Compound, Space group, Theory, Result, observed
Rb2SrCr2O8, R-3m, r2SCAN meta-GGA, slope of Eg versus pressure 0.1 meV/GPa; calculated ∂Eg/∂(ln V) 0.00 eV; calculated hydrostatic deformation potential of the lowest direct gap (dE/d ln V) -0.17 eV; bulk modulus B 42.6 GPa, -
SrIn2F6 (strontium indium fluoride), #15, r2SCAN meta-GGA, slope of Eg versus pressure 51.7 meV/GPa; calculated ∂Eg/∂(ln V) -0.62 eV; calculated hydrostatic deformation potential of the lowest direct gap (dE/d ln V) -1.71 eV; bulk modulus B 12.1 GPa, -
MgO (magnesium oxide), #166, r2SCAN meta-GGA, slope of Eg versus pressure 54.4 meV/GPa; calculated ∂Eg/∂(ln V) -8.94 eV; calculated hydrostatic deformation potential of the lowest direct gap (dE/d ln V) -8.95 eV; bulk modulus B 164 GPa, "MgO (rocksalt, Fm-3m): bulk modulus = 161.6 GPa (single crystal, ultrasonic resonance)"
C32H32N2O2, P-1, r2SCAN+rVV10, slope of Eg versus pressure -137 meV/GPa; calculated ∂Eg/∂(ln V) 1.49 eV; calculated hydrostatic deformation potential of the lowest direct gap (dE/d ln V) 1.46 eV; bulk modulus B 10.8 GPa, -
Rb2TlAs, P21/m, r2SCAN+rVV10, slope of Eg versus pressure 31.3 meV/GPa; calculated ∂Eg/∂(ln V) -0.51 eV; calculated hydrostatic deformation potential of the lowest direct gap (dE/d ln V) -0.52 eV; bulk modulus B 16.3 GPa, -
YNb3(PO4)6, #146, r2SCAN meta-GGA, slope of Eg versus pressure 54.3 meV/GPa; calculated ∂Eg/∂(ln V) -2.96 eV; calculated hydrostatic deformation potential of the lowest direct gap (dE/d ln V) -3.37 eV; bulk modulus B 54.6 GPa, -
Sr3Al2WO9 (strontium aluminum tungsten oxide), #164, r2SCAN meta-GGA, slope of Eg versus pressure -7.4 meV/GPa; calculated ∂Eg/∂(ln V) 1.31 eV; calculated hydrostatic deformation potential of the lowest direct gap (dE/d ln V) 1.30 eV; bulk modulus B 176 GPa, -
NaSr3RuO6 (sodium strontium ruthenium oxide), #167, r2SCAN meta-GGA, slope of Eg versus pressure -8.9 meV/GPa; calculated ∂Eg/∂(ln V) 0.93 eV; calculated hydrostatic deformation potential of the lowest direct gap (dE/d ln V) 0.89 eV; logarithmic volume derivative of the magnetic moment 0.10; bulk modulus B 104 GPa, -
Rb2BaPt2(CN)8, #123, r2SCAN meta-GGA, slope of Eg versus pressure -339 meV/GPa; calculated ∂Eg/∂(ln V) 6.66 eV; calculated hydrostatic deformation potential of the lowest direct gap (dE/d ln V) 6.68 eV; bulk modulus B 19.7 GPa, -
AgCuF4 (silver copper fluoride), #140, r2SCAN meta-GGA, slope of Eg versus pressure -28.9 meV/GPa; calculated ∂Eg/∂(ln V) 1.85 eV; calculated hydrostatic deformation potential of the lowest direct gap (dE/d ln V) 1.94 eV; bulk modulus B 64.2 GPa, -
CuHg2AlS4 (copper mercury aluminum sulfide), #82, r2SCAN meta-GGA, slope of Eg versus pressure 49.9 meV/GPa; calculated ∂Eg/∂(ln V) -3.55 eV; calculated hydrostatic deformation potential of the lowest direct gap (dE/d ln V) -3.55 eV; bulk modulus B 71.2 GPa, -
SrRuO3 (strontium ruthenium oxide), #11, r2SCAN meta-GGA, slope of Eg versus pressure -10.4 meV/GPa; calculated ∂Eg/∂(ln V) 1.36 eV; calculated hydrostatic deformation potential of the lowest direct gap (dE/d ln V) 0.64 eV; logarithmic volume derivative of the magnetic moment 0.13; bulk modulus B 131 GPa, "SrRuO3 (Pnma): bulk modulus = 171.5 GPa (polycrystal, speeds of sound)"
Mg3In2S6 (magnesium indium sulfide), #146, r2SCAN+rVV10, slope of Eg versus pressure 19.5 meV/GPa; calculated ∂Eg/∂(ln V) -0.76 eV; calculated hydrostatic deformation potential of the lowest direct gap (dE/d ln V) -0.76 eV; bulk modulus B 39.1 GPa, -
K3PO4, Pnma, r2SCAN meta-GGA, slope of Eg versus pressure 116 meV/GPa; calculated ∂Eg/∂(ln V) -4.95 eV; calculated hydrostatic deformation potential of the lowest direct gap (dE/d ln V) -4.95 eV; bulk modulus B 42.7 GPa, -
Ba4La2Ti3Nb2O18, R-3m, r2SCAN meta-GGA, slope of Eg versus pressure 15.4 meV/GPa; calculated ∂Eg/∂(ln V) -2.22 eV; calculated hydrostatic deformation potential of the lowest direct gap (dE/d ln V) -2.22 eV; bulk modulus B 144 GPa, -
Li2O2 (lithium oxide), #62, r2SCAN meta-GGA, slope of Eg versus pressure 5.7 meV/GPa; calculated ∂Eg/∂(ln V) -0.47 eV; calculated hydrostatic deformation potential of the lowest direct gap (dE/d ln V) -1.88 eV; bulk modulus B 81.6 GPa, "Li2O2 (P63/mmc): bulk modulus = 94.77 GPa (powder, synchrotron XRD in a diamond anvil cell to 57 GPa)"
C22H34N2Ni2O20, #2, r2SCAN+rVV10, slope of Eg versus pressure -122 meV/GPa; calculated ∂Eg/∂(ln V) 2.73 eV; calculated hydrostatic deformation potential of the lowest direct gap (dE/d ln V) 3.01 eV; logarithmic volume derivative of the magnetic moment -0.01; bulk modulus B 22.4 GPa, -
AlTi2VO6, P1, r2SCAN+U, slope of Eg versus pressure -6.2 meV/GPa; calculated ∂Eg/∂(ln V) 1.34 eV; calculated hydrostatic deformation potential of the lowest direct gap (dE/d ln V) 0.96 eV; logarithmic volume derivative of the magnetic moment 0.51; bulk modulus B 215 GPa, -
V4OF11, #1, r2SCAN+U, slope of Eg versus pressure -15.6 meV/GPa; calculated ∂Eg/∂(ln V) 0.40 eV; logarithmic volume derivative of the magnetic moment 0.03; bulk modulus B 25.4 GPa, -
huntite-type YGa3(BO3)4, -, r2SCAN meta-GGA, slope of Eg versus pressure 63.0 meV/GPa; calculated ∂Eg/∂(ln V) -11.8 eV; bulk modulus B 188 GPa, -
CaGeIrO6, #163, r2SCAN meta-GGA, slope of Eg versus pressure -6.4 meV/GPa; calculated ∂Eg/∂(ln V) 0.68 eV; calculated hydrostatic deformation potential of the lowest direct gap (dE/d ln V) 0.06 eV; logarithmic volume derivative of the magnetic moment 0.08; bulk modulus B 107 GPa, -
KSn2Se4 (potassium tin selenide), #8, r2SCAN+rVV10, slope of Eg versus pressure 45.6 meV/GPa; calculated ∂Eg/∂(ln V) -0.88 eV; calculated hydrostatic deformation potential of the lowest direct gap (dE/d ln V) -0.01 eV; bulk modulus B 19.2 GPa, -
CaZn3Sn4O12 (calcium zinc tin oxide), #204, r2SCAN meta-GGA, slope of Eg versus pressure 38.6 meV/GPa; calculated ∂Eg/∂(ln V) -7.52 eV; calculated hydrostatic deformation potential of the lowest direct gap (dE/d ln V) -7.49 eV; bulk modulus B 195 GPa, -
SrZnOS, #62, r2SCAN meta-GGA, slope of Eg versus pressure 56.8 meV/GPa; calculated ∂Eg/∂(ln V) -3.72 eV; calculated hydrostatic deformation potential of the lowest direct gap (dE/d ln V) -3.72 eV; bulk modulus B 65.5 GPa, -
SnTaV3O12 (tin tantalum vanadium oxide), #161, r2SCAN meta-GGA, slope of Eg versus pressure 10.6 meV/GPa; calculated ∂Eg/∂(ln V) -0.65 eV; calculated hydrostatic deformation potential of the lowest direct gap (dE/d ln V) -1.98 eV; bulk modulus B 61.2 GPa, -
InGaIrO6 (indium gallium iridium oxide), #163, r2SCAN meta-GGA, slope of Eg versus pressure -4.6 meV/GPa; calculated ∂Eg/∂(ln V) 0.78 eV; calculated hydrostatic deformation potential of the lowest direct gap (dE/d ln V) 0.83 eV; logarithmic volume derivative of the magnetic moment 0.27; bulk modulus B 170 GPa, -
Ag2NiF8 (silver nickel fluoride), #14, r2SCAN+U, slope of Eg versus pressure -51.5 meV/GPa; calculated ∂Eg/∂(ln V) 1.79 eV; calculated hydrostatic deformation potential of the lowest direct gap (dE/d ln V) 1.65 eV; logarithmic volume derivative of the magnetic moment -0.05; bulk modulus B 34.7 GPa, -
Ca3MoO6, C2/m, r2SCAN meta-GGA, slope of Eg versus pressure 19.1 meV/GPa; calculated ∂Eg/∂(ln V) -2.40 eV; calculated hydrostatic deformation potential of the lowest direct gap (dE/d ln V) -2.64 eV; bulk modulus B 126 GPa, -
EuZnSbF, P4/nmm, r2SCAN meta-GGA, slope of Eg versus pressure 6.2 meV/GPa; calculated ∂Eg/∂(ln V) -0.32 eV; calculated hydrostatic deformation potential of the lowest direct gap (dE/d ln V) -0.32 eV; logarithmic volume derivative of the magnetic moment 0.03; bulk modulus B 51.2 GPa, -
C12H24Br2N6S3Zn, #146, r2SCAN+rVV10, slope of Eg versus pressure 21.3 meV/GPa; calculated ∂Eg/∂(ln V) -0.32 eV; calculated hydrostatic deformation potential of the lowest direct gap (dE/d ln V) -0.18 eV; bulk modulus B 15.1 GPa, -
MgTe, P63/mmc, r2SCAN+rVV10, slope of Eg versus pressure 15.5 meV/GPa; calculated ∂Eg/∂(ln V) -0.80 eV; calculated hydrostatic deformation potential of the lowest direct gap (dE/d ln V) -1.93 eV; bulk modulus B 51.8 GPa, -
CrSbTe, P213, r2SCAN meta-GGA, slope of Eg versus pressure 28.7 meV/GPa; calculated ∂Eg/∂(ln V) -1.86 eV; calculated hydrostatic deformation potential of the lowest direct gap (dE/d ln V) -1.54 eV; logarithmic volume derivative of the magnetic moment 0.60; bulk modulus B 65.0 GPa, -